With optB88-vdW, we obtain for BaCsSb (space group P4/nmm, no. 129) a computed band gap E_g of 1.02 eV.
With LDA, we obtain for Ta4NbTiC3 (space group P3m1) a computed band gap E_g of 0.00 eV.
With HSE06, we obtain for Ni₂TaB₂ (space group I4/mmm, no. 139) a computed band gap E_g of 0.00 eV.
As measured, unstrained BiCuOS0.5Se0.5 (alloy, P4/nmm) has a band gap of 0.89 eV (infrared diffuse reflectance). With DSH, we obtain for Bi₂Cu₂O₂SSe (space group P4mm, no. 99) (-1.2% strain applied along the [001] axis) a computed band gap E_g of 1.37 eV.
With DD-RSH-CAM, we obtain for Na2ThBr3Cl3 (space group P31m) a computed band gap E_g of 7.53 eV.
With HSEsol, we obtain for ordered Sr₀.₅Ca₀.₅O (space group I4₁/amd, no. 141) (-1.5% strain applied along the [110] axis) a computed band gap E_g of 4.90 eV.
Measurements on unstrained AgBiS2 (phase not stated) find a band gap of 0.9 eV (reflectivity). Calculations on silver bismuth disulfide (AgBiS₂) (space group P4̄m2, no. 115) (same cell size and shape as AgInS₂) with CAM-B3LYP yield a computed band gap E_g of 3.15 eV.
With HSE06, we obtain for Ga₄C₃ (space group R3̄m, no. 166) (under biaxial strain of +1.6% in the (0001) plane) a computed band gap E_g of 1.17 eV.
With HSEsol+SOC, we obtain for Ga₃NiPt₂Ti₃ (space group P6̄2m, no. 189) a computed band gap E_g of 0.00 eV.
With optB88-vdW, we obtain for Ag₂La₂O₅ (space group C2/m, no. 12) (under biaxial strain of -3% in the (100) plane) a computed band gap E_g of 0.00 eV.
With HSE06, we obtain for PbGeSiN4 (space group Imma) a computed band gap E_g of 1.26 eV.
With AM05, we obtain for BaSn2O3 (space group C2/c) a computed band gap E_g of 1.14 eV.
With SOGGA11-X, we obtain for Sc₃YO₈ (space group Cm, no. 8) a computed band gap E_g of 7.64 eV.
With HSE06, we obtain for GaAg₂Ca₃ (space group P4/mmm, no. 123) a computed band gap E_g of 0.00 eV.
Calculations on Ag₂Ba₂S₂Se (space group C2/m, no. 12) with AM05 yield a computed band gap E_g of 1.12 eV.
Calculations on RaCaSe2 (space group R-3m) (on the lattice of RaPbSe2) with HSE06 yield a computed band gap E_g of 2.90 eV.
Calculations on CsCl-type cobalt monosilicide (+6.75% shear, axes [001] and [110]) with OFR2 yield a computed band gap E_g of 0.00 eV.
Calculations on Cd₃BeSe₄ (space group I4̄2m, no. 121) with HSE06 yield a computed band gap E_g of 2.04 eV.
In the lab, unstrained Ga2S3 (monoclinic, Cc) shows a band gap of 3.05 eV (single crystal, 300 K, thermoreflectance). Calculations on α′-gallium sesquisulfide (space group Cc, no. 9) (under biaxial strain of +2.4% in the (001) plane, other dimensions fixed) with HSE06 yield a computed band gap E_g of 2.88 eV.
With r²SCAN, we obtain for Ir2RhPt (space group Pmm2) a computed band gap E_g of 0.00 eV.
When Pb0.8Sn0.2S (alloy, Pnma) is measured, the band gap is 1.22 eV (295 K, diffuse reflectance). With TASK, we obtain for SnPb₄S₅ (space group I4/mmm, no. 139) a computed band gap E_g of 0.93 eV.
With HISS, we obtain for TaAgCl₆ (space group R3̄, no. 148) (pressure: 0.5 GPa) a computed band gap E_g of 3.83 eV.
Calculations on Sr₄OSe₃ (space group R3̄m, no. 166) with HSE06 yield a computed band gap E_g of 3.02 eV.
With r2SCAN+rVV10, we obtain for eta-Sn₄Au (space group Ccce, no. 68) (-3% strain applied along the [100] axis) a computed band gap E_g of 0.00 eV.
With DD-r2SCANH, we obtain for In₂AuAgTe₄ (space group Fmm2, no. 42) a computed band gap E_g of 1.86 eV.
With DSH, we obtain for AlCdCuS₃ (space group Cm, no. 8) (under biaxial strain of -1% in the (001) plane) a computed band gap E_g of 2.65 eV.
Calculations on PbClI (space group P3m1, no. 156) (same cell size and shape as CaClI) with HSE06 yield a computed band gap E_g of 3.36 eV.
With LDA, we obtain for C₆Br₄O₆Ru₂ (space group C2/m, no. 12) (pressure: 2 GPa) a computed band gap E_g of 1.97 eV.
Calculations on In2Sb2S3Se3 (space group R3m) with HSE06+D3(BJ) yield a computed band gap E_g of 1.23 eV.
With r2SCAN+D3(BJ), we obtain for Hg₃Cd₂S₃Se₂ (space group Imm2, no. 44) a computed band gap E_g of 0.24 eV.
Calculations on InMn₂AgTe₄ (space group I4̄2m, no. 121) (under biaxial strain of +1.5% in the (001) plane, other dimensions fixed) with PBEsol+DMFT yield a computed band gap E_g of 1.09 eV.
Calculations on BiLiSr (space group I4₁md, no. 109) with HSE06 yield a computed band gap E_g of 0.65 eV.